Relaxed structures from a DFT study of interstitial Ta in MgAl2O4 (Fd-3m)

They can include metastable forms and reference structures, such as a clean host or a free molecule. Learned potentials proposed many of the starting structures, and made any amorphous part.

A periodic cell (Al52Mg26O104Ta, charge -2, atomic moments summing to 0.7 μB), relaxed in r2SCAN:
183
Lattice="12.1271 4.0424 0 4.0424 0 12.1271 0 -12.1271 4.0424" pbc="T T T"
Al 6.035 1.989 0.037
Mg 9.086 0.986 1.037
O 12.217 0.073 1.946
Al 2.014 -4.073 2.022
O 1.853 -2.151 1.973
O 9.993 -2.13 1.962
O 4.14 0.11 1.977
O 3.93 -4.152 2.11
Al 8.089 -2.037 2.075
Al 6.059 0 2.076
Al 12.094 1.988 2.058
O 10.208 2.117 2.139
O 6.169 -1.916 2.16
O 7.967 -0.119 2.167
Mg 3.042 -1.05 3.04
Mg 7.055 -5.073 3.055
Mg 11.098 -1.039 3.107
O 6.142 -8.256 3.925
O 3.954 -5.98 3.883
O 2.144 -4.179 3.914
O 10.203 -4.187 3.948
O 12.005 2.131 3.932
Al 8.059 -8.171 4.008
Al 2.088 -6.139 3.975
Al 10.047 -6.121 3.998
O 11.986 -5.998 3.954
Al 4.037 -4.057 4.028
O 7.98 -1.929 3.979
O 6.172 -0.127 3.976
O 9.961 -8.078 4.097
O 1.945 -8.044 4.14
O 8.136 -6.295 4.071
Al 12.13 -4.08 4.05
O 5.903 -3.949 4.123
O 12.351 -2.162 4.073
Al 6.068 -2.05 4.064
Al 8.09 -0.01 4.072
O 9.984 0.175 4.118
Al 10.072 2.045 4.064
O 4.13 -10.198 4.246
O 4.145 -2.148 4.172
O 1.952 0.021 4.202
O 8.167 1.916 4.169
Mg 1.028 -11.124 5.047
Mg 4.984 -7.155 5.02
Mg 13.227 1.085 4.999
Mg 5.055 1.001 5.089
Mg 9.1 -3.072 5.192
O 9.892 -6.324 5.812
O 2.005 -6.202 5.848
O 10.461 -1.799 5.818
O 8.139 -8.081 5.904
O 12.288 -4.072 5.917
Al 12.292 -1.792 5.906
O 5.943 -10.22 6.017
Al 10.043 -8.16 6.021
Al 7.977 -6.176 5.993
O 7.842 -4.343 5.972
Al 6.026 -4.115 6.045
O 4.127 -3.961 5.953
O 5.954 -2.171 5.958
Al 10.143 0.008 6.04
O 8.212 0.104 5.961
O 9.983 1.925 5.954
Al 4.04 -10.116 6.124
Al 2.025 -8.12 6.084
O 6.038 -6.038 6.141
Al 4.064 -2.054 6.094
Al 2.059 -0.048 6.105
O 12.083 0.054 6.117
O 2.114 -10.045 6.232
O 3.91 -8.23 6.215
O 11.984 -8.117 6.209
O 2.177 -1.932 6.213
O 3.967 -0.142 6.207
Mg 11.367 -5.75 6.813
Mg 7.04 -9.081 7.128
Mg 2.998 -5.087 7.086
Mg 6.999 -0.96 7.058
Ta 10.726 -3.44 7.454
O 12.375 -1.814 7.73
O 7.802 -6.118 7.885
O 6.19 -4.18 7.938
O 3.93 -10.024 8.021
O 2.129 -8.229 8.014
O 10.21 -8.202 7.972
Al 8.236 -4.202 7.962
O 3.971 -1.925 8.013
O 10.253 -0.017 7.97
Al 4.003 -8.098 8.133
Al 5.997 -6.087 8.064
O 9.977 -5.148 8.12
Al 4.047 -0.002 8.11
Al 12.174 -0.01 8.05
Al 14.18 1.999 8.124
Al 2.058 -10.155 8.157
Al 12.155 -8.146 8.161
O 5.88 -8.007 8.225
O 4.108 -6.186 8.225
O 14.098 0.136 8.218
O 5.903 0.162 8.212
O 12.264 1.894 8.217
O 12.357 -6.298 8.305
Al 9.67 -1.696 8.543
O 7.916 -1.564 8.551
Mg 9.188 -6.887 9.015
Mg 5.102 -3.072 9.102
Mg 13.013 -3.064 9.092
Mg 8.999 0.982 9.131
O 4.133 -7.982 10.039
O 5.924 -6.169 10.008
Al 10.226 -4.039 10.029
O 8.218 -3.934 9.957
O 4.133 0.114 10.021
O 12.243 0.054 9.984
O 14.03 1.875 10.031
Al 8.087 -10.082 10.112
Al 6.068 -8.069 10.11
O 12.278 -8.058 10.064
O 14.101 -6.259 10.064
Al 4.015 -6.081 10.131
Al 6.035 0.02 10.147
Al 14.15 -0.034 10.114
Al 12.102 1.956 10.104
O 6.173 -9.987 10.226
O 7.99 -8.156 10.194
Al 12.176 -6.126 10.211
O 3.932 -4.165 10.246
O 14.233 -1.94 10.239
O 10.179 2.068 10.235
Al 7.933 -2.023 10.286
O 6.062 -1.911 10.338
O 10.304 -6.036 10.361
O 12.21 -4.272 10.387
O 9.74 -1.832 10.359
O 7.857 0.069 10.41
Mg 7.088 -5.052 11.102
Mg 15.178 2.98 11.109
Mg 2.991 -9.08 11.151
Mg 11.105 -9.137 11.157
Mg 11.146 -0.957 11.235
O 7.954 -9.99 12.018
O 6.169 -8.186 12.016
O 3.915 -5.97 12.045
O 10.258 -4.162 12.035
O 14.243 -0.132 12.039
O 11.985 2.051 12.016
Al 6.035 -10.088 12.138
O 14.286 -8.234 12.061
Al 8.092 -8.079 12.105
O 12.053 -6.016 12.144
O 6.108 -0.132 12.094
O 8.205 -6.176 12.238
Al 10.14 -6.082 12.168
Al 4.023 -4.073 12.158
Al 12.15 -4.087 12.203
Al 5.988 -2.017 12.209
Al 14.135 -2.042 12.159
O 7.855 -1.913 12.157
Al 8.043 0.013 12.214
O 4.12 -10.2 12.254
O 9.987 -8.02 12.272
O 5.929 -3.949 12.259
O 14.065 -3.933 12.329
O 4.103 -2.155 12.306
O 12.247 -2.141 12.296
O 9.973 0.122 12.332
Mg 5.037 -7.098 13.149
Mg 9.121 -3.03 13.116
Mg 13.152 -7.155 13.2
O 8.18 -7.997 14.032
O 5.902 -10.191 14.054
Al 10.081 -8.139 14.149
O 9.991 -6.206 14.055
Al 8.101 -6.072 14.119
O 12.234 -3.941 14.095
Al 4.019 -10.11 14.157
O 6.197 -5.979 14.221
Al 14.143 -4.041 14.204
O 11.985 -8.281 14.252
O 3.927 -8.212 14.287
O 14.25 -5.977 14.265
Mg 7.097 -9.153 15.149

A periodic cell (Al24Mg12O48Ta, charge -3, atomic moments summing to 1.2 μB), relaxed in r2SCAN with forces of up to 0.23 eV/Å left:
85
Lattice="-8.0847 -4.0424 4.0424 -4.0424 4.0424 8.0847 -4.0424 8.0847 -4.0424" pbc="T T T"
Al -4.131 6.107 -2.01
O -6.013 6.214 -1.889
Al -2.235 4.218 -1.643
O -4.19 6.208 -0.084
Al -8.058 3.982 0.022
Al -6.088 6.04 -0.003
O -5.956 8.001 -0.037
Al -2.053 2.083 0.093
O -9.869 3.754 0.098
O -6.173 4.11 0.077
O -7.948 5.936 0.123
O -3.922 1.893 0.202
Mg -7.073 0.78 0.988
Mg -7.117 9.201 1.021
Mg -11.024 4.968 1.077
O -6.23 5.906 1.839
O -3.923 0.087 1.944
O -7.971 4.121 1.901
O -2.161 1.901 2.007
O -10.36 1.973 2.015
Al -6.1 3.942 1.973
Al -8.066 6.044 2.015
Al -10.088 8.092 2.019
Al -2.052 0.037 2.073
O -6.003 1.985 2.099
Al -4.1 1.975 2.057
O -4.254 3.779 2.053
O -12.28 3.954 2.144
O -9.958 6.191 2.109
O -8.171 7.989 2.12
O -8.485 0.277 2.327
Mg -5.224 7.321 2.587
Mg -9.013 2.945 3.025
Mg -5.019 -0.996 3.084
O -6.124 3.793 3.796
O -4.21 2.137 3.941
O -8.186 6.201 3.914
O -9.995 7.997 3.927
Al -6.087 1.987 4.01
Al -12.077 4.082 3.998
O -10.137 4.18 4.043
Al -4.19 4.254 3.982
Al -10.07 6.086 3.998
Al -8.139 0.033 4.12
O -11.969 5.987 4.089
Al -8.103 8.096 4.084
O -6.262 8.247 4.145
O -8.212 -1.908 4.155
O -10.082 -0.032 4.237
O -6.199 0.086 4.167
O -7.944 1.905 4.233
O -8.034 9.97 4.218
Mg -6.885 5.12 4.99
Mg -11.152 9.102 5.065
Mg -11.26 1.168 5.349
O -11.865 4.205 5.818
O -10.11 5.976 5.865
O -7.933 0.132 6.023
O -6.121 1.888 5.963
Al -9.929 4.084 5.952
Al -13.98 7.889 6.047
O -8.104 8.286 6.036
Al -8 2.065 6.093
O -9.804 2.235 6.079
O -8.004 3.981 6.119
Al -11.986 6.008 6.09
O -13.875 6.018 6.181
O -12.118 7.849 6.175
O -3.598 3.764 6.413
O -6.333 6.444 6.371
Mg -9.117 -0.961 7.081
O -11.961 1.885 7.09
Mg -5.105 2.99 7.147
Mg -9.052 6.994 7.119
O -9.823 4.13 7.785
Al -10.299 2.198 7.992
O -8.153 2.191 7.989
O -12.145 6.105 7.988
Al -8.028 4.072 8.052
O -10.238 0.15 8.228
O -6.146 4.194 8.242
Al -14.112 6.013 8.164
Ta -12.762 2.679 8.926
Al -11.666 1.518 10.547
O -9.9 1.524 10.546

A periodic cell (Al24Mg12O48Ta, charge -1, atomic moments summing to 1.3 μB), relaxed in r2SCAN with forces of up to 0.21 eV/Å left:
85
Lattice="-8.0847 -4.0424 4.0424 -4.0424 4.0424 8.0847 -4.0424 8.0847 -4.0424" pbc="T T T"
Al -4.106 6.131 -1.968
O -5.995 6.237 -1.852
Al -2.193 4.215 -1.689
O -9.948 3.883 -0.066
O -4.171 6.213 -0.062
Al -8.064 4.009 0.03
Al -6.073 6.033 0.027
Al -2.08 2.076 0.064
O -6.187 4.131 0.096
O -7.972 5.923 0.131
O -5.953 8.007 0.067
O -3.955 1.851 0.178
Mg -7.128 0.87 0.995
Mg -7.191 9.273 0.979
Mg -11.06 5.013 1.095
O -7.994 4.129 1.917
O -6.208 5.915 1.892
O -3.909 0.085 1.962
O -2.146 1.899 1.976
O -10.316 2.021 2.013
Al -4.107 1.982 2.019
O -4.257 3.79 2.034
Al -6.095 3.968 2.003
Al -10.072 8.071 2.025
Al -2.039 0.042 2.077
O -6.014 2.015 2.097
Al -8.065 6.027 2.051
O -9.943 6.188 2.143
O -12.277 3.984 2.19
O -8.081 7.985 2.158
O -8.434 0.193 2.28
Mg -5.62 7.722 2.324
Mg -5.004 -1.031 3.066
Mg -9.018 2.982 3.09
O -4.219 2.164 3.888
O -6.068 3.816 3.859
O -9.965 7.991 3.946
O -8.189 -1.935 4.016
Al -6.085 1.977 3.996
Al -4.13 4.138 3.996
O -8.175 6.197 3.96
Al -8.127 0.029 4.095
Al -12.049 4.071 4.052
O -10.14 4.176 4.123
O -11.946 5.98 4.149
Al -10.049 6.067 4.065
Al -8.109 8.11 4.134
O -10.06 -0.043 4.2
O -6.162 0.064 4.155
O -7.92 1.893 4.215
O -6.268 8.283 4.243
O -8.006 10.022 4.232
Mg -6.932 5.095 5.053
Mg -11.095 9.081 5.105
Mg -11.24 1.162 5.358
O -11.892 4.18 5.899
O -7.906 0.087 5.987
O -6.093 1.865 5.955
O -10.119 5.943 5.971
Al -13.995 7.905 6.035
Al -7.973 2.037 6.08
O -9.764 2.18 6.087
Al -9.981 4.024 6.055
Al -11.991 6.016 6.114
O -8.089 8.312 6.052
O -3.701 3.809 6.156
O -8.05 3.96 6.196
O -13.924 5.973 6.217
O -12.15 7.868 6.186
O -6.294 6.43 6.337
Mg -9.062 -1.014 7.063
Mg -5.093 2.982 7.147
Mg -9.041 7.041 7.146
O -11.785 1.79 7.233
Al -10.083 1.983 8.037
O -8.113 2.11 7.99
O -9.897 3.903 7.968
O -12.211 6.166 8.019
Al -8.036 4.023 8.097
O -10.197 0.044 8.213
O -6.141 4.179 8.235
Al -14.14 6.079 8.194
Ta -12.848 2.708 8.636
O -9.956 1.693 10.11
Al -11.765 1.574 10.414

A periodic cell (Al24Mg12O48Ta, charge +4, atomic moments summing to 0.8 μB), relaxed in r2SCAN with forces of up to 0.13 eV/Å left:
85
Lattice="-8.0847 -4.0424 4.0424 -4.0424 4.0424 8.0847 -4.0424 8.0847 -4.0424" pbc="T T T"
Al -2.098 4.075 -1.979
Al -4.031 6.061 -2.028
Al -5.986 8.12 -1.998
O -6.108 6.194 -1.917
Mg -8.253 6.239 -1.653
O -10.021 3.964 -0.139
O -4.175 6.175 -0.128
O -5.936 7.972 -0.108
Al -2.02 2.063 0.038
Al -6.052 6.031 0.025
Al -8.077 4.021 0.067
O -6.168 4.12 0.122
O -7.966 5.912 0.146
O -3.913 1.949 0.17
Mg -11.106 5.079 1
Mg -7.076 9.087 0.99
O -4.011 0.117 1.92
O -10.22 1.907 1.909
O -7.981 4.11 1.935
O -6.221 5.887 1.87
O -2.118 1.926 1.962
Al -6.1 4.039 2.014
Al -8.11 6.04 1.999
Al -10.054 8.055 2.029
O -8.114 -0.09 2.143
Al -3.94 2.172 2.072
O -12.228 3.913 2.11
O -9.994 6.166 2.12
O -8.158 7.963 2.118
Ta -6.064 0.135 2.161
O -5.898 2.098 2.211
O -4.159 4.003 2.166
Mg -5.188 6.931 2.925
Mg -9.096 3.008 3.036
O -8.157 6.157 3.911
O -9.917 7.897 3.877
O -8.213 -1.845 3.968
O -10.004 -0.053 3.958
O -4.15 2.196 3.976
Al -12.132 4.041 4.03
O -5.952 3.991 3.961
Al -10.075 6.029 4.019
Al -8.049 8.054 4.016
O -6.223 0.181 4.136
Al -4.054 4.097 4.066
O -7.964 9.962 4.148
Al -8.178 0.051 4.204
O -7.973 1.955 4.234
Al -6.058 2.172 4.212
O -10.24 4.124 4.166
O -12.009 5.937 4.175
O -6.015 8.211 4.17
Mg -10.964 8.991 4.874
Mg -11.13 1.075 5.066
Mg -7.091 5.091 5.084
O -10.214 5.957 5.943
O -7.991 8.191 5.932
O -7.96 0.139 6.04
O -6.161 1.924 6.037
Al -10.094 4.074 6.014
O -3.928 4.221 5.976
Al -12.125 6.135 6.026
Al -8.072 2.047 6.124
O -12.003 4.156 6.128
O -14.037 6.205 6.135
Al -14.176 8.049 6.075
O -12.255 8.155 6.131
O -9.983 2.18 6.22
O -8.211 3.966 6.231
O -5.969 6.227 6.211
Mg -9.089 -1.002 7.146
Mg -5.01 3.06 7.122
Mg -9.107 7.061 7.09
O -12.266 6.258 7.905
Al -10.114 1.996 8.045
Al -8.002 4.115 8.049
O -8.196 2.18 8.098
O -10.017 3.968 8.142
Al -14.181 6.132 8.072
O -10.236 0.172 8.228
O -12.021 2.045 8.237
O -6.158 4.189 8.232
Mg -11.963 4.458 8.272
O -10.2 2.087 10.013
Al -12.212 1.997 10.17

A periodic cell (Al24Mg12O48Ta, charge +5), relaxed in HSE06:
85
Lattice="-8.0847 -4.0424 4.0424 -4.0424 4.0424 8.0847 -4.0424 8.0847 -4.0424" pbc="T T T"
Al -4.023 6.096 -2.041
O -6.059 6.234 -1.907
O -9.958 3.968 -0.091
O -4.184 6.254 -0.135
O -6.161 8.054 -0.095
Al -2.062 2.033 -0.03
Al -8.08 3.987 0.026
Al -6.009 6.053 -0.012
O -4.004 1.886 0.105
O -6.19 4.225 0.126
O -8.003 6.172 0.065
Mg -7.062 0.995 1.047
Mg -11.102 5.106 0.971
Mg -6.171 8.502 1.844
Al -1.956 0.053 1.932
O -10.22 1.908 1.888
O -2.231 1.903 1.895
Al -4.088 2.183 1.9
O -7.968 4.209 1.896
O -6.192 6.095 1.89
O -8.13 8.042 1.934
Al -6.071 4.095 2.032
O -8.233 -0.099 2.146
Al -10.116 0.013 2.051
O -4.022 0.06 2.064
O -12.26 3.98 2.139
Al -8.105 6.026 2.075
O -9.968 6.21 2.113
Mg -4.417 -1.918 2.17
O -5.967 2.185 2.159
O -4.181 3.992 2.161
Mg -9.112 3.041 3.001
Mg -4.934 6.938 3.166
O -9.888 7.949 3.844
O -10.074 -0.104 3.94
O -4.182 2.054 3.942
O -5.965 3.974 3.943
O -8.158 6.22 3.907
O -8.252 -1.89 3.958
Al -8.207 -0.011 4.032
Ta -4.197 0.153 4.017
Al -6.244 2.173 4.047
Al -12.038 4.095 4.006
Al -10.075 6.047 4.035
O -6.184 8.237 3.971
O -6.098 0.113 4.146
O -8.035 1.885 4.14
Al -4.044 4.067 4.1
O -11.986 5.989 4.146
Al -8.055 8.108 4.108
O -10.201 4.157 4.167
O -7.994 10.008 4.158
Mg -10.912 9.007 4.913
Mg -11.14 1.061 5.044
Mg -7.099 5.079 5.084
O -8.031 0.099 5.947
O -6.248 1.887 5.942
O -12.167 4.174 5.921
O -10.218 5.964 5.939
O -3.984 4.126 5.978
O -7.985 8.222 5.952
Al -6.216 -0.011 6.112
Al -8.156 2.009 6.062
Al -10.121 4.049 6.078
Al -12.077 6.165 6.061
O -10.027 2.138 6.206
O -8.215 3.898 6.159
O -5.985 6.207 6.169
O -13.961 6.27 6.198
O -12.178 8.153 6.189
Mg -9.172 -1.05 7.088
Mg -5.095 3.012 7.061
Mg -9.124 7.1 7.075
O -10.019 3.923 7.968
Al -8.131 4.058 7.995
O -12.186 6.2 7.971
Al -10.162 1.993 8.092
O -8.214 2.131 8.127
Al -14.127 6.14 8.11
O -10.253 0.084 8.204
O -6.253 4.149 8.194
O -12.003 1.863 8.277
O -10.278 1.875 10.01
Al -10.201 -0.017 10.108
Al -12.138 2.022 10.159

A periodic cell (Al24Mg12O48Ta, charge +4, net moment 1 μB), relaxed in HSE06 with forces of up to 0.16 eV/Å left:
85
Lattice="-8.0847 -4.0424 4.0424 -4.0424 4.0424 8.0847 -4.0424 8.0847 -4.0424" pbc="T T T"
Al -4.03 6.088 -2.046
O -6.042 6.218 -1.919
O -9.969 3.974 -0.092
O -4.172 6.232 -0.139
O -6.102 8.015 -0.102
Al -2.05 2.047 -0.028
Al -8.084 4.015 0.024
Al -6 6.035 -0.011
O -3.986 1.905 0.098
O -6.187 4.21 0.119
O -7.973 6.119 0.082
Mg -7.071 1.006 1.034
Mg -11.112 5.105 0.975
Mg -6.226 8.519 1.831
Al -1.965 0.057 1.919
O -10.219 1.913 1.886
O -2.197 1.922 1.885
Al -4.083 2.157 1.919
O -7.974 4.201 1.9
O -6.186 6.071 1.899
Al -10.11 0.017 2.042
O -3.947 0.097 1.989
Al -6.072 4.081 2.029
O -8.157 7.976 2.022
O -8.227 -0.094 2.134
O -5.985 2.185 2.133
O -12.261 3.97 2.132
O -4.181 3.989 2.144
Al -8.111 6.02 2.092
O -9.987 6.189 2.128
Mg -4.442 -1.848 2.195
Mg -9.116 3.044 3.011
Mg -4.945 6.938 3.156
O -8.238 -1.882 3.947
O -10.048 -0.093 3.931
O -4.22 2.086 3.887
O -5.973 3.972 3.938
O -8.175 6.193 3.933
O -9.912 7.938 3.867
Al -8.163 0.001 4.031
Ta -4.158 0.12 4.027
Al -6.216 2.15 4.044
Al -12.073 4.085 4.01
Al -10.092 6.041 4.039
O -6.181 8.236 3.979
O -8.029 1.903 4.149
Al -4.049 4.04 4.085
Al -8.066 8.095 4.083
O -6.127 0.158 4.196
O -10.223 4.149 4.176
O -12.003 5.984 4.154
O -7.989 10.004 4.153
Mg -10.943 9.014 4.917
Mg -11.128 1.048 5.044
Mg -7.092 5.065 5.093
O -12.18 4.176 5.93
O -10.232 5.963 5.948
O -7.979 8.217 5.941
O -8.028 0.111 5.962
O -6.248 1.909 5.972
O -3.978 4.131 5.971
Al -6.197 -0.006 6.113
Al -8.144 2.019 6.066
Al -10.126 4.049 6.082
Al -12.09 6.16 6.065
O -10.026 2.14 6.205
O -8.222 3.908 6.174
O -5.977 6.211 6.163
O -13.971 6.274 6.2
O -12.201 8.163 6.187
Mg -9.162 -1.039 7.087
Mg -5.081 3.018 7.06
Mg -9.117 7.098 7.068
O -10.026 3.928 7.968
Al -8.122 4.071 8.021
O -12.198 6.215 7.968
Al -10.165 1.995 8.086
O -8.224 2.141 8.13
Al -14.131 6.145 8.111
O -10.25 0.087 8.2
O -6.227 4.164 8.171
O -12.008 1.856 8.263
O -10.285 1.882 10.001
Al -10.194 -0.007 10.103
Al -12.14 2.024 10.148

A periodic cell (Al24Mg12O48Ta, charge +3, net moment 2 μB), relaxed in HSE06 with forces of up to 0.16 eV/Å left:
85
Lattice="-8.0847 -4.0424 4.0424 -4.0424 4.0424 8.0847 -4.0424 8.0847 -4.0424" pbc="T T T"
Al -2.06 4.076 -1.98
Al -4.015 6.065 -2.04
Al -5.985 8.137 -2.007
O -6.066 6.189 -1.926
O -10.003 3.96 -0.15
O -4.15 6.174 -0.134
O -5.906 7.967 -0.108
Al -2 2.065 0.029
Al -8.056 4.023 0.04
Al -6.031 6.027 0.009
O -3.882 1.951 0.149
O -6.147 4.121 0.1
O -7.941 5.913 0.121
Mg -11.092 5.083 0.985
Mg -7.063 9.087 0.973
O -3.905 0.155 1.918
O -10.209 1.916 1.891
O -2.088 1.945 1.946
O -7.964 4.115 1.91
O -6.198 5.881 1.856
Al -6.074 4.018 1.997
Al -8.088 6.037 1.983
Al -10.042 8.055 2
Ta -6.043 0.111 2.132
Al -3.935 2.144 2.063
O -12.214 3.917 2.106
O -9.971 6.157 2.114
O -8.135 7.955 2.109
O -8.179 -0.083 2.165
O -5.861 2.13 2.175
O -4.132 4.003 2.161
Mg -4.213 -1.801 2.364
Mg -5.171 6.945 2.905
Mg -9.073 3.008 3.021
O -5.934 3.983 3.945
O -8.136 6.156 3.902
O -9.899 7.901 3.864
O -8.202 -1.856 3.958
O -9.997 -0.059 3.958
O -4.129 2.197 3.97
Al -12.107 4.04 4.022
Al -10.052 6.029 4.011
Al -8.026 8.055 4.003
Al -4.041 4.09 4.051
O -6.011 8.218 4.148
O -7.953 9.968 4.133
Al -8.149 0.053 4.161
O -6.22 0.159 4.155
O -7.956 1.959 4.218
Al -6.04 2.144 4.166
O -10.216 4.126 4.165
O -11.99 5.941 4.162
Mg -10.941 8.985 4.879
Mg -11.104 1.07 5.067
Mg -7.066 5.079 5.072
O -10.194 5.963 5.93
O -7.967 8.196 5.918
O -7.949 0.147 6.026
O -6.145 1.923 6.013
Al -10.063 4.075 6.03
O -3.928 4.221 5.953
Al -12.113 6.129 6.016
Al -8.05 2.045 6.104
O -11.984 4.162 6.104
O -14.024 6.216 6.118
O -12.232 8.143 6.125
O -9.958 2.177 6.216
O -8.173 3.955 6.221
O -5.962 6.22 6.198
Mg -9.073 -0.988 7.128
Mg -5.003 3.062 7.095
Mg -9.076 7.056 7.083
O -12.254 6.248 7.891
Al -10.095 2.009 8.046
O -8.172 2.175 8.109
O -9.966 3.979 8.076
Al -7.982 4.115 8.055
Al -14.168 6.131 8.054
O -10.224 0.176 8.21
O -12.006 2.064 8.219
O -6.126 4.19 8.216
Mg -11.919 4.452 8.307
O -10.215 2.026 10.012
Al -10.124 -0.008 10.103
Al -12.193 2.013 10.158

A periodic cell (Al24Mg12O48Ta, charge +2, net moment 3 μB), relaxed in HSE06 with forces of up to 0.19 eV/Å left:
85
Lattice="-8.0847 -4.0424 4.0424 -4.0424 4.0424 8.0847 -4.0424 8.0847 -4.0424" pbc="T T T"
Al -4.017 6.066 -2.038
Al -5.998 8.14 -2.012
O -6.055 6.184 -1.925
O -10 3.954 -0.143
O -4.147 6.173 -0.133
O -5.906 7.965 -0.106
Al -1.999 2.066 0.031
Al -8.054 4.021 0.04
Al -6.031 6.026 0.008
O -3.888 1.952 0.144
O -6.148 4.127 0.099
O -7.938 5.911 0.123
Mg -11.086 5.087 0.986
Mg -7.067 9.087 0.972
O -3.878 0.154 1.917
O -10.211 1.919 1.892
O -2.095 1.947 1.941
O -7.97 4.124 1.911
O -6.197 5.886 1.859
Al -6.069 4.014 2.013
Al -8.088 6.04 1.987
Al -10.046 8.072 1.996
Al -10.13 0.029 2.069
Ta -6.043 0.088 2.101
Al -3.969 2.131 2.064
O -12.217 3.921 2.108
O -9.968 6.158 2.123
O -8.128 7.955 2.119
O -8.207 -0.083 2.167
O -5.868 2.19 2.219
O -4.125 4.01 2.161
Mg -4.254 -1.782 2.376
Mg -5.165 6.951 2.911
Mg -9.069 3.008 3.024
O -8.134 6.157 3.91
O -9.899 7.907 3.87
O -8.196 -1.861 3.961
O -9.989 -0.065 3.963
O -4.114 2.199 3.975
Al -12.108 4.041 4.029
O -5.925 3.997 3.962
Al -10.053 6.032 4.014
Al -8.025 8.056 4.008
Al -8.114 0.053 4.149
Al -6.039 2.116 4.137
Al -4.043 4.085 4.052
O -6.019 8.221 4.147
O -7.955 9.971 4.136
O -6.211 0.2 4.213
O -7.969 1.963 4.219
O -10.216 4.13 4.165
O -11.994 5.945 4.156
Mg -10.951 8.994 4.882
Mg -11.096 1.06 5.066
Mg -7.056 5.077 5.078
O -10.199 5.969 5.923
O -7.962 8.195 5.924
O -7.954 0.148 6.034
O -6.152 1.939 6.027
Al -10.057 4.065 6.041
O -3.939 4.21 5.952
Al -12.117 6.13 6.012
Al -8.047 2.046 6.098
O -11.995 4.165 6.083
O -14.027 6.218 6.119
O -12.226 8.131 6.128
O -9.953 2.16 6.2
O -8.161 3.952 6.209
O -5.957 6.215 6.203
Mg -9.083 -0.988 7.116
Mg -5.011 3.066 7.094
Mg -9.081 7.054 7.085
O -12.255 6.245 7.889
Al -10.096 2.012 8.048
O -9.961 3.96 7.978
O -8.172 2.172 8.106
Al -8.004 4.116 8.058
Al -14.166 6.128 8.053
O -10.23 0.162 8.193
O -12.009 2.065 8.214
O -6.129 4.193 8.211
Mg -11.881 4.459 8.325
O -10.222 1.935 9.99
Al -10.131 0.004 10.095
Al -12.17 2.016 10.159

A periodic cell (Al24Mg12O48Ta, charge +1, net moment 2 μB), relaxed in HSE06 with forces of up to 0.34 eV/Å left:
85
Lattice="-8.0847 -4.0424 4.0424 -4.0424 4.0424 8.0847 -4.0424 8.0847 -4.0424" pbc="T T T"
Al -3.997 6.089 -2.014
O -5.916 6.225 -1.993
O -4.17 6.171 -0.167
O -5.944 8 -0.174
O -9.999 3.963 -0.135
Al -6.049 6.075 -0.099
Al -2.051 2.065 -0.012
Al -8.078 4.078 -0.05
O -6.194 4.167 0.022
O -7.97 5.997 0.001
O -3.955 1.892 0.109
Mg -7.022 9.167 0.92
Mg -7.126 1.027 0.989
Mg -11.117 5.089 0.95
O -6.117 5.958 1.725
O -3.925 0.109 1.891
O -2.143 1.907 1.867
Al -6.081 4.088 1.942
O -7.998 4.235 1.851
Al -8.029 6.166 1.863
O -10.001 6.35 1.937
Al -10.111 0.027 2.014
Al -2.001 0.027 1.994
O -10.201 1.949 1.951
Al -4.072 2.035 1.983
O -8.196 8.125 2.03
O -8.205 -0.099 2.138
O -5.992 2.17 2.064
O -4.167 3.938 2.087
O -12.196 3.978 2.12
Mg -5.1 -0.977 2.988
Mg -9.088 3.074 3.023
Mg -5.252 6.979 3.105
O -7.531 6.438 3.639
Al -10.435 6.444 3.697
O -10.002 8.212 3.781
O -8.221 -1.88 3.929
O -10.022 -0.092 3.931
Al -6.117 2.074 3.929
O -4.183 2.149 3.872
O -5.985 3.955 3.871
Al -8.116 0.026 4.02
Al -4.074 4.045 3.985
Al -7.991 8.188 3.983
O -6.193 0.207 4.079
Al -12.14 4.01 4.062
O -12.087 5.98 4.135
O -8.019 1.919 4.156
O -6.076 8.326 4.19
O -7.879 10.018 4.202
O -10.262 3.905 4.357
Ta -8.58 5.356 4.746
Mg -11.159 1.039 5.014
Mg -11.132 9.143 5.074
Mg -6.315 4.323 5.761
O -7.96 0.134 5.948
Al -6.011 0.178 5.919
O -6.21 2.1 5.89
O -7.977 8.208 5.914
O -12.183 4.117 5.988
O -4.115 4.14 5.952
Al -8.178 1.987 6.075
Al -12.146 6.034 6.111
O -12.226 7.954 6.132
Al -14.162 8.058 6.071
Al -10.366 3.881 6.231
O -10.265 5.75 6.212
O -14.055 6.2 6.183
O -5.974 6.192 6.179
O -10.069 2.031 6.268
O -8.276 3.858 6.255
Mg -9.188 -0.961 7.022
Mg -9.095 7.068 7.065
Mg -4.972 2.886 7.201
O -8.24 2.103 8
O -12.245 6.234 7.991
Al -10.146 1.959 8.148
O -10.067 3.834 8.078
Al -8.16 4.02 8.131
O -6.195 4.153 8.063
Al -14.09 6.112 8.128
O -10.279 0.067 8.236
O -12.058 1.891 8.21
O -10.267 1.854 10.033
Al -12.152 2.052 10.11
